DFT results

Crystal; Symmetry; System; Method; Remark; Result; observed
titanium trisulfide; P2_1/m; -; vdW-DF3-opt2; -; calculated least direct gap 0.28 eV; band gap 1.3 eV
Ca2AlNbO6; P21/c; -; PBE0; of the electrons alone, at long wavelengths; "refractive index 1.99; birefringence 0.0126"; -
hexagonal Pd2Ge; P-62m; -; r2SCAN-L; -; volume 15.4 Å³ per atom; -
orthorhombic tin(II) sulfide; Pnma; -; HSE06 hybrid DFT; -; calculated band gap 1.33 eV; band gap 1.15 eV (orthorhombic layered, 80 K, optical absorption)
312 MAX phase Ti3GeC2; -; -; vdW-DF-cx; without LO-TO splitting; highest zone-center phonon 676 cm⁻¹; highest zone-centre phonon 664 cm⁻¹ (highest Raman-active mode, A1g, Raman spectroscopy)
perovskite potassium trifluorozincate; Pm-3m; -; AM05; -; bulk modulus 75 GPa; bulk modulus 79.97 GPa (cubic perovskite, 295 K, adiabatic, from single-crystal elastic constants, ultrasonic pulse)
PtTe; R-3m; -; revPBE; -; "longitudinal speed of sound 2.41 km/s; transverse speed of sound 1.30 km/s; Debye temperature 141 K"; -
C15 ZrZn2; Fd-3m; -; r2SCAN meta-GGA; -; spin moment of Zr 0.71 μB; -
ZnTe; F-43m; -; vdW-DF2; -; "elastic constant C33 51.2 GPa; elastic constant C44 24.9 GPa; elastic constant C66 24.9 GPa"; C44 31.2 GPa (cubic)
orthorhombic dinickel silicide; -; -; RPBE; -; "elastic constant C33 305 GPa; elastic constant C44 49.8 GPa; elastic constant C66 64.1 GPa"; -
delafossite LaCuO2; R-3m; -; DFT (PBEsol); the highest polar mode's; TO phonon at Γ 620 cm⁻¹; -
spinel mercury chromium selenide; -; -; HSE06 hybrid DFT; -; volume 22.6 Å³ per atom; -
barium hydride; Pnma; -; HSE06 hybrid DFT; -; "lattice constant a 6.822 Å; lattice constant b 4.141 Å; lattice constant c 7.844 Å"; a = 6.792, b = 4.168, c = 7.858 Å (diffraction, on the paper's own axes)
In2Te3; Imm2; -; BEEF-vdW; -; "lattice constant a 4.490 Å; lattice constant b 13.509 Å; lattice constant c 6.426 Å"; -
CaCl2-type CaBr2; Pnnm; -; r2SCAN+D3; -; volume 32.2 Å³ per atom; volume 32.74 Å³/atom (diffraction)
AlTi4N3; P63/mmc; -; r2SCAN meta-GGA; -; cohesive energy 6.22 eV per atom; -
LiCa3OsO6; R-3c; -; rev-vdW-DF2; in its own antiferromagnetic order; magnetic moment 0.00 μB per atom; -
Ba2TiO4; P21/c; -; r2SCAN meta-GGA; -; calculated band gap 4.73 eV; -
C15 LaRh2; Fd-3m; -; vdW-DF-cx; -; formation energy -0.69 eV per atom; -
fluorite-type AuIn2; -; -; BLYP; -; volume 27.9 Å³ per atom; volume 22.91 Å³/atom (diffraction)
gadolinium hexaboride; Pm-3m; -; r2SCAN+rVV10; in its own antiferromagnetic order; magnetic moment 0.00 μB per atom; -
Ti2GeC MAX phase; P6_3/mmc; -; revTPSS; -; formation energy -0.94 eV per atom; -
cesium silver antimony chloride double perovskite; -; structure relaxed with r2SCAN+rVV10; G₀W₀@HSE06; -; calculated least direct gap 4.15 eV; -
PbCl2-type barium bromide; -; structure relaxed with r2SCAN+rVV10; evGW0; -; calculated least direct gap 7.08 eV; -